Simulation summary

With r2SCAN, we obtain for Zr3Nb2Ga3 [#193] a V/N of 18.9 Å³ per atom.
With r2SCAN, we obtain for Pt2SnSb [Pmmn] a V/N of 20.6 Å³ per atom.
With r2SCAN+rVV10, we obtain for NaSc6RhI12 [#148] a V/N of 33.1 Å³ per atom.
With r2SCAN, we obtain for Ru8Os8Si16H [#107] (NSP calculation) a V/N of 12.3 Å³ per atom.
With LDA, we obtain for La3RuIr2In3 [#189] a V/N of 21.9 Å³ per atom.
Calculations on SrCa3GeSi [#31] with HSE06 yield a V/N of 29.3 Å³ per atom.
With r2SCANh, we obtain for CuZn6Be6InS14 [#146] a V/N of 17.5 Å³ per atom.
Calculations on Zr3W2C4 [#164] with r2SCAN yield a V/N of 12.8 Å³ per atom.
Calculations on Mg3Cr2O8 [Cmce] with r2SCAN+U yield a V/N of 10.9 Å³ per atom.
Measurements on Sr2VO4 (I4/mmm) find a volume of 13.22 Å³/atom (diffraction). With r2SCAN+U, we obtain for layered perovskite Sr2VO4 a V/N of 13.3 Å³ per atom.
When SrNbO3 (Pnma) is measured, the volume is 13.07 Å³/atom (diffraction). Calculations on SrNbO3 [Cmcm] with r2SCAN yield a V/N of 13.6 Å³ per atom.
With r2SCAN, we obtain for Hf2Te [P4/nmm] a V/N of 25.4 Å³ per atom.
With r2SCAN, we obtain for K4PtO5 [#5] a V/N of 17.5 Å³ per atom.
With rev-vdW-DF2, we obtain for Ba2CuGa [#194] a V/N of 36.8 Å³ per atom.
Experiment gives PdSe (P42/mbc) a volume of 19.50 Å³/atom (153 K, diffraction). With HSE06, we obtain for PdSe [#131] a V/N of 21.9 Å³ per atom.
Calculations on In3Te2Se [#139] with r2SCAN+rVV10 yield a V/N of 28.1 Å³ per atom.
With r2SCAN+rVV10, we obtain for CsSc17Hf5Se24S12 [#10] a V/N of 26.2 Å³ per atom.
Calculations on TiTaN2 [#194] with r2SCAN yield a V/N of 10.1 Å³ per atom.
Experimentally, ZnTa2O6 (Pbcn) has a volume of 11.32 Å³/atom (diffraction). Calculations on ZnTa2O6 [#146] with r2SCAN yield a V/N of 12.1 Å³ per atom.
Calculations on Mn3Ge2O(PO4)6 [R-3] with r2SCAN+U yield a V/N of 12.9 Å³ per atom.
With HSE06, we obtain for Y8(CN2)3N6 [#162] a V/N of 14.9 Å³ per atom.
Calculations on LiCa3ErO5 [#4] with r2SCAN yield a V/N of 13.1 Å³ per atom.
Calculations on Ge2Te2Se [#36] with r2SCAN+rVV10 yield a V/N of 26.1 Å³ per atom.
In the lab, LaIr3B2 (P6/mmm) shows a volume of 13.82 Å³/atom (diffraction). Calculations on LaIr3B2 [#191] with r2SCAN+rVV10 yield a V/N of 13.8 Å³ per atom.